DFT results

| compound | space group | theory | mean atomic volume [Å^3/atom] | experiment |
|---|---|---|---|---|
| BaLa₂In₂Se₇ | Pbam | r²SCANh | 28.0 | - |
| heptachromium tricarbide (Cr₇C₃) | Pnma | PBE | 9.4 | volume = 9.63 Å³/atom (diffraction) |
| KV₄O₁₀ | Cmcm | HSEsol | 12.9 | volume = 13.26 Å³/atom (diffraction) |
| lead chromate (PbCrO₄) | P2₁/c | optB88-vdW | 14.8 | volume = 14.67 Å³/atom (diffraction) |
| ferroelectric LiTaO3 | R3c | PBEsol | 10.5 | volume = 10.56 Å³/atom (diffraction) |
| HoIr | Pm3̄m | vdW-DF3-opt2 | 19.3 | volume = 19.36 Å³/atom (diffraction) |
| copper(I) nitride (Cu₃N) | Pm3̄m | r²SCAN-L | 13.8 | volume = 13.87 Å³/atom (diffraction) |
| YbAs | Fm-3m | PBEsol | 23.1 | volume = 23.12 Å³/atom (diffraction) |
| α-vanadium(V) oxide | Pmmn | PBE+D3 | 12.9 | volume = 12.80 Å³/atom (292 K, diffraction) |
| L21 Cu₂MnAl | - | SCAN | 12.6 | volume = 13.17 Å³/atom (diffraction) |
| double perovskite barium gadolinium niobate | I4/m | r²SCAN+D3 | 15.2 | volume = 15.33 Å³/atom (diffraction) |
| polydymite (trinickel tetrasulfide) | - | optB88-vdW | 15.2 | volume = 15.10 Å³/atom (diffraction) |